DFT results

When RuCoNi2Si8 in R3m (+0.75% shear strain between [1-100] and [0001]) is calculated with DFT (PBEsol), the mean distance to the nearest neighbour is 2.311 Å, the shortest distance from Ni to its first shell of neighbours is 2.307 Å and the longest distance from Ni to its first shell of neighbours is 2.390 Å.
Experimentally, unstrained KTa0.5Nb0.5O3 (alloy) has a band gap of 3.6 eV. When orthorhombic K<sub>2</sub>TaNbO<sub>6</sub> in Amm2 (+1.5% biaxial strain in the (001) plane, other dimensions held) is calculated with hybrid DFT (HSE06), the calculated band gap is 3.0 eV.
When tetragonal BaReSbBi in I4/mmm is calculated with MACE-MPA-0 (machine-learned potential), the volume is 30 Å³/atom.
When cubic LiZnAuSn in F-43m is calculated with optB88-vdW (remark: doubtful: it includes the strain energy of another functional's geometry), the energy of formation is -0.2 eV/atom.
When trigonal Fe<sub>2</sub>Ni in P-3m1 (-3.6% biaxial strain in the (0001) plane, other dimensions held) is calculated with DFT (PBE), the density of states within about 0.2 eV of the Fermi level is 1.279 states/eV per atom, the mean Fermi velocity is 2.731 10⁵ m/s, the spin polarisation near the Fermi level is -38.45 %, the largest spin moment on one atom is 2.362 μB, the energy relative to the unstrained cell is 47.23 meV/atom and the mean in-plane stress, positive in tension is -19.13 GPa.
When rock-salt SiC in Fm-3m is calculated with GFN1-xTB (tight binding), the energy relative to the P3m1 structure is 163.6 meV/atom.
When orthorhombic HfZrTi<sub>2</sub>O<sub>8</sub> in Cmm2 is calculated with DFT (PBE), the lattice constant a is 6.738 Å, the lattice constant b is 6.748 Å, the lattice constant c is 6.228 Å, the density is 5.786 g/cm³ and the mean distance to the nearest neighbour is 1.988 Å.
We ran DFT (PBEsol) on AlGaMgO4 in R3m (at 3 GPa) and found that its lattice constant a is 3.131 Å, its lattice constant c is 25.16 Å, its density is 4.315 g/cm³, its mean distance to the nearest neighbour is 1.918 Å, its shortest distance from Al to its first shell of neighbours is 2.017 Å and its longest distance from Al to its first shell of neighbours is 2.024 Å.
When tetragonal YInN<sub>2</sub> in P4/mmm is calculated with DFT (r2SCAN) (remark: doubtful: it includes the strain energy of another functional's geometry), the energy relative to the Cmmm order is 32.15 meV/atom.
When Rb2Au2Zr2PN3 in Fmm2 is calculated with PET-OMAD-S (machine-learned potential), the lowest optical phonon at the zone centre (negative if imaginary) is -73.43 cm⁻¹.
We ran rev-vdW-DF2 on trigonal Si<sub>6</sub>C<sub>5</sub>Ge in P3m1 and found that its volume is 12 Å³/atom.
We ran PET-OMat-S (machine-learned potential) on an ultrathin sheet of WTe<sub>2</sub> and found that its lowest optical phonon at the zone centre (negative if imaginary) is 119.6 cm⁻¹.
We ran DFT (PBE) on InGaNSb in Cm and found that its lattice constant a is 5.591 Å, its lattice constant b is 5.852 Å, its lattice constant c is 5.758 Å, its density is 6.404 g/cm³, its mean distance to the nearest neighbour is 2.056 Å and its β of the conventional cell is 118.2 °.
When Mg2SSe in P-4m2 (+2.4% biaxial strain in the (001) plane) is calculated with DFT (LDA), the calculated band gap is 2.7 eV.
Measurements on Au1 Ca2 N1 (Cmcm) find a volume of 19.89 Å³/atom (diffraction). When cubic Au1 Ca2 N1 in Fm3̄m, no. 225 is calculated with DFT (r2SCAN), the volume is 19 Å³/atom.
When monoclinic GeSi<sub>2</sub>N<sub>4</sub> in Pm (+1.6% uniaxial strain along [001], other dimensions held) is calculated with GFN1-xTB (tight binding), the hole mass (harmonic mean over directions) is 2.027 m_e, the energy relative to the unstrained cell is 2.556 meV/atom and the uniaxial stress, positive in tension is 4.311 GPa.